{"formula": "Ta5Mo2", "sg": "I4/mmm", "xc": "MACE-MPA-0 (machine-learned potential)", "mean atomic volume [A^3/atom]": 17}
{"formula": "Mn2Co4Au2N", "sg": "I4/mmm", "xc": "SevenNet-l3i5 (machine-learned potential)", "mean atomic volume [A^3/atom]": 12}
{"formula": "Cu3Ge", "sg": "I4/mmm", "xc": "r²SCAN", "mean atomic volume [A^3/atom]": 12}
{"formula": "YLF (LiYF4)", "xc": "SevenNet-l3i5 (machine-learned potential)", "mean atomic volume [A^3/atom]": 12, "expt.": "volume = 11.93 Å³/atom (diffraction)"}
{"formula": "Pb4Sb2O", "sg": "I4mm", "xc": "GGA-PBEsol", "mean atomic volume [A^3/atom]": 28}
{"formula": "Rh4Pt", "sg": "I4/m", "xc": "GGA-PBEsol", "mean atomic volume [A^3/atom]": 14}
{"formula": "tetragonal SrSnO3", "xc": "HSE", "mean atomic volume [A^3/atom]": 13, "expt.": "SrSnO3 (Pnma): volume = 13.13 Å³/atom (diffraction)"}
{"formula": "Hf3TiO8", "sg": "Immm", "xc": "MACE-MPA-0 (machine-learned potential)", "mean atomic volume [A^3/atom]": 12}
{"formula": "ordered LaAl0.25Ga0.75O3", "sg": "P-1", "xc": "MACE-MPA-0 (machine-learned potential)", "mean atomic volume [A^3/atom]": 12}
{"formula": "AgSbF4", "sg": "P4/mmm", "xc": "GGA-PBEsol", "mean atomic volume [A^3/atom]": 14}
{"formula": "Ti2TlInSn2", "sg": "Pm", "xc": "PET-OMat-S (machine-learned potential)", "mean atomic volume [A^3/atom]": 22}
{"formula": "NbMoN2", "sg": "P6_3/mmc", "xc": "r²SCAN", "mean atomic volume [A^3/atom]": 10}
{"formula": "Y5Sc4In4", "sg": "I4/m", "xc": "MACE-MPA-0 (machine-learned potential)", "mean atomic volume [A^3/atom]": 27}
{"formula": "Rh3Al4", "sg": "R-3m", "xc": "SevenNet-l3i5 (machine-learned potential)", "mean atomic volume [A^3/atom]": 15}
{"formula": "YRh2B2C", "sg": "Fmmm", "xc": "r²SCAN", "mean atomic volume [A^3/atom]": 12}
{"formula": "In5N2AsSb2", "sg": "Cm", "xc": "r²SCAN", "mean atomic volume [A^3/atom]": 25}